[r2SCAN] K2GaH5 (space group P4/mmm): formation energy = -0.18 eV per atom
[PET-OMat-S (machine-learned potential)] orthorhombic SnCoMn (space group No. 63): volume = 14.8 Å³ per atom
[PBEsol+DMFT] tetragonal RhV (space group No. 123): largest lasting moment of a d shell in the paramagnet = 0.381 μB, largest instantaneous moment of a d shell = 1.921 μB, mass enhancement of the quasiparticles = 1.366
[PBEsol] Mg2V2O7 (space group P-1), +1.5% biaxial strain in the (001) plane: volume = 12.3 Å³ per atom [experiment: unstrained Mg2V2O7 (P-1): volume 12.13 Å³/atom (diffraction)]